First-principles data

1. Se (space group C2/m), at 6 GPa: r²SCAN+D3(BJ) (remark: doubtful) volume per atom 21.8 Å^3/atom; vs lab value: Se (P21/c) at ambient pressure: volume = 28.47 Å³/atom (173 K, diffraction)
2. In5AlN3As3 (space group P3m1): SevenNet-0 (machine-learned potential) volume per atom 21.1 Å^3/atom
3. orthorhombic CoPtNi₂Si₄ (cobalt platinum nickel silicide) (space group Fmm2, No. 42), I4mm ordering, 100% unlike pairs: GGA-PBEsol (remark: doubtful: it relaxed to a cell whose proportions differ from the given one's by over 8%) volume per atom 11.9 Å^3/atom
4. monoclinic Tl₂LaAcTe₃Se (space group C2/m, No. 12), biaxial ε_∥ = +0.5%, (001) plane: PET-OMat-S (machine-learned potential) volume per atom 38.8 Å^3/atom
5. 6R-TaSe₂ (space group R3m, No. 160), ε_[112̄0] = -0.5%, uniaxial: r²SCAN+D3(BJ) volume per atom 21.8 Å^3/atom; vs lab value: unstrained TaSe2 (P63/mmc): volume = 21.58 Å³/atom (diffraction)
6. orthorhombic Pb₂SnS₃ (lead tin sulfide) (space group Pmmn, No. 59): r²SCAN volume per atom 26.4 Å^3/atom
7. delafossite PdCoO2 (space group R-3m), -1% uniaxial strain along [0001]: r²SCAN volume per atom 10.2 Å^3/atom
8. C9H11ClN2O (space group P-1): HSE06+D3 volume per atom 10.0 Å^3/atom; vs lab value: volume = 10.41 Å³/atom (293 K, diffraction)
9. Pb5SnSe6 (space group P-3m1): GGA-PBEsol volume per atom 27.9 Å^3/atom
10. trigonal Hf₃B₂N (space group P3̄m1, No. 164): r²SCAN volume per atom 13.1 Å^3/atom
11. tetragonal CrPd₅Te (chromium palladium telluride) (space group P4/mmm, No. 123): GGA-PBEsol volume per atom 16.4 Å^3/atom
12. triclinic Fe₆PdPt₃Ni₄ intermetallic (space group P1, No. 1): r²SCAN volume per atom 12.7 Å^3/atom
13. SnGe2C3Si2 (space group P1), -2.4% biaxial strain in the (001) plane: PET-OMat-S (machine-learned potential) volume per atom 14.1 Å^3/atom
14. Ba5Ga (space group P4/mmm): r²SCAN volume per atom 54.5 Å^3/atom
15. Pb7Si2C3 (space group P3m1): LAK volume per atom 26.2 Å^3/atom
16. Ba2CaTaO6 (space group C2/m): r²SCAN volume per atom 15.4 Å^3/atom